DFT results

At the r2SCAN level, rhombohedral perovskite LaGaO3 (ε_biax = +2.4% in the (0001) plane) shows an average volume per atom of 12.2 Å³ per atom. Experiment gives unstrained LaGaO3 (R-3c) a volume of 11.91 Å³/atom (diffraction).

At the r2SCAN level, Ag2HgSiSe3Te (Cm, no. 8) (ε_biax = -0.75% in the (001) plane) shows a theoretical band gap Eg of 0.28 eV.